Calculated properties

At the LDA level, AuCu₂AsS₄ (P4̄2m, no. 111) shows a calculated band gap of 0.00 eV.
According to HSE06, an ultrathin sheet of Bi₂Sb₂Te₃Se₃ has a calculated band gap of 0.83 eV.
According to PBE, RuFe₂ (Fmmm, no. 69) has a calculated band gap of 0.00 eV.
At the HSE06@PBE level, cubic perovskite yttrium orthoaluminate (Pm3̄m, no. 221) shows a calculated band gap of 4.67 eV.
According to HSEsol, ordered Si₀.₅Ge₀.₅ (Pmma, no. 51) has a calculated band gap of 0.89 eV. In the lab, Si0.5Ge0.5 (alloy, amorphous) shows an optical gap of 1.43 eV (film, hydrogenated a-Si,Ge:H, about 50 at.% Ge, magnetron sputtered, Tauc plot).
At the PBEsol level, a (101̄0) surface slab of zinc(II) oxide (ZnO) (approx. thickness 8 Å, Te instead of the outermost O) shows a calculated band gap of 0.00 eV.
At the HSE06 level, an ultrathin sheet of SnGeS₃ (P2₁/c, no. 14) (number of layers: 2) shows a calculated band gap of 2.35 eV. Experiment gives bulk SnGeS3 (P21/c) a band gap of 2.23 eV.
At the RPBE+D3 level, zinc-blende aluminium phosphide shows a calculated band gap of 1.69 eV. Experiment gives AlP (F-43m) a band gap of 2.4 eV (300 K).
According to PBEsol, potassium tantalum oxide (KTaO₃) (C2/m, no. 12) has a calculated band gap of 3.60 eV. When KTaO3 (perovskite, Pm-3m) is measured, the band gap is 3.5 eV.
According to LDA, BiSbS3 (R3m) has a calculated band gap of 0.27 eV.
At the HSE06 level, Rb₂KScH₆ (Fm3̄m, no. 225) shows a calculated band gap of 4.36 eV.
According to PBE, CsCl-type AlPd has a calculated band gap of 0.00 eV.